## HgCdSe$_2$ (P3m1, #156)
DFT (r2SCAN) results
remark: doubtful: the gap is so narrow that the bands may be crossed or inverted
theoretical direct gap E$_g$,dir: 0.071 eV

## AlGa$_3$PAs$_3$ (R3m, #160), at 4 GPa
B3PW91 results
theoretical direct gap E$_g$,dir: 2.486 eV

## YHOSe (P2$_1$/m, #11), -4.5% biaxial strain in the (001) plane
DD-r²SCANH results
theoretical direct gap E$_g$,dir: 4.050 eV

## Al$_2$In$_3$P$_2$As$_3$ (R3m, #160)
HISS results
theoretical direct gap E$_g$,dir: 1.882 eV
hole eff. mass (directional harmonic avg.): 0.222 m_0

## Sc$_2$Te$_2$Se (Cc, #9)
hybrid DFT (HSE06) results
theoretical direct gap E$_g$,dir: 1.343 eV

## Mg3SnTe4 (I-42m)
hybrid DFT (HSE06) results
theoretical direct gap E$_g$,dir: 2.121 eV
hole eff. mass (directional harmonic avg.): 0.599 m_0

## PtCl3I (#12), +2.4% biaxial strain in the (001) plane
HSE06+D3(BJ) results
theoretical direct gap E$_g$,dir: 1.254 eV

## AlGa$_2$Sc$_2$N$_5$ (R3m, #160), on the lattice of In2Ga2AlN5
r²SCAN+rVV10 results
theoretical direct gap E$_g$,dir: 2.655 eV

## Al$_2$AuAgO$_4$ (P$\bar{6}$m2, #187)
DFT (LDA) results
theoretical direct gap E$_g$,dir: 1.783 eV

## IrKS$_2$ (R3m, #160)
DFT (PBEsol) results
theoretical direct gap E$_g$,dir: 1.270 eV

## SnSi$_3$ (Pmmn, #59)
evGW0@r²SCAN results
theoretical direct gap E$_g$,dir: 0.975 eV

## CaGeO$_3$ perovskite (Pnma, #62), -2.25% biaxial strain in the (100) plane
HISS results
theoretical direct gap E$_g$,dir: 5.381 eV

## OsSrCs$_2$O$_6$ (Fm$\bar{3}$m, #225), on the lattice of Rb2SrOsO6
DFT (r2SCAN) results
remark: doubtful: two programs disagree under PBEsol
theoretical direct gap E$_g$,dir: 1.472 eV

## alpha-As2Te3 (C2/m), -1% biaxial strain in the (001) plane
r²SCAN+D3(BJ) results
theoretical direct gap E$_g$,dir: 0.682 eV
expt.: unstrained As2Te3 (C2/m): band gap = 1.0 eV (298 K)

## Be2SbN3 (Cmc21)
hybrid DFT (HSE06) results
theoretical direct gap E$_g$,dir: 3.153 eV

## SbPO$_4$ (Cmcm, #63)
QSGW results
theoretical direct gap E$_g$,dir: 6.768 eV

## LaAsO$_4$ (I4$_1$/amd, #141), on the lattice of InAsO4
hybrid DFT (HSE06) results
theoretical direct gap E$_g$,dir: 7.306 eV

## NbSrNO$_2$ (P4mm, #99), +3% shear strain between [100] and [001]
HSEsol results
theoretical direct gap E$_g$,dir: 3.287 eV
expt.: unstrained NbSrNO2 (perovskite, I4/mcm): band gap = 1.8 eV (powder, UV-vis diffuse reflectance spectroscopy)

## V$_2$HfBaO$_8$ (P$\bar{3}$m1, #164), +2% biaxial strain in the (10-10) plane, other dimensions held
DFT (LDA) results
theoretical direct gap E$_g$,dir: 3.008 eV

## BP (R$\bar{3}$m, #166)
QSGW results
theoretical direct gap E$_g$,dir: 3.385 eV
expt.: BP (F-43m): smallest direct gap = 4.25 eV (film, photo- and electroreflectance)

## BiScSb$_2$Se$_2$Te$_4$ (Pm, #6), +1.5% biaxial strain in the (010) plane
HSE06+D3(BJ) results
theoretical direct gap E$_g$,dir: 1.256 eV

## WSTe (P$\bar{3}$m1, #164)
B1WC results
theoretical direct gap E$_g$,dir: 2.226 eV

## Cs$_2$GeF$_2$Cl$_4$ (I4/mmm, #139), +3% biaxial strain in the (001) plane
DFT (r2SCAN) results
theoretical direct gap E$_g$,dir: 3.814 eV

## SnZnGa$_2$N$_4$ (Pm, #6)
HSEsol results
theoretical direct gap E$_g$,dir: 1.448 eV

## CdMgSTe (R3m, #160), +1% biaxial strain in the (0001) plane
MS1 results
theoretical direct gap E$_g$,dir: 1.369 eV

## GaB$_3$P$_3$Sb (Cm, #8)
MS-B86bl results
theoretical direct gap E$_g$,dir: 0.735 eV

## InScY$_2$N$_4$ (R3m, #160)
DFT (PBEsol) results
theoretical direct gap E$_g$,dir: 1.442 eV

## BSeCl (Amm2, #38)
HSE06+D3 results
theoretical direct gap E$_g$,dir: 2.921 eV

## CdLi$_2$I$_4$ (I$\bar{4}$2m, #121)
hybrid DFT (HSE06) results
theoretical direct gap E$_g$,dir: 4.100 eV

## HfSnS4 (P-3m1), +1.5% biaxial strain in the (0001) plane, other dimensions held
vdW-DF-cx results
theoretical direct gap E$_g$,dir: 1.572 eV

## AlB4N5 (I-4m2), at 7.5 GPa
DFT (r2SCAN) results
theoretical direct gap E$_g$,dir: 4.300 eV

## ZrTiSnSe6 (P3m1)
HLE17 results
theoretical direct gap E$_g$,dir: 0.414 eV